Simulation summary

As measured, YNbO4 (C2/c) has a band gap of 4.4 eV (transmittance). We ran TM on tetragonal yttrium niobate (I4_1/a, #88) and found that its calculated smallest direct gap is 4.105 eV.
When KLiPdCl6 (P312, #149) is calculated with DD-RSH-CAM, the calculated smallest direct gap is 4.332 eV.
When Ca4H6BrCl (C2/m, #12) is calculated with HLE16, the calculated smallest direct gap is 2.288 eV.
We ran HSE06 on Mo3Se3S2Te (P1, #1) and found that its calculated smallest direct gap is 0.890 eV.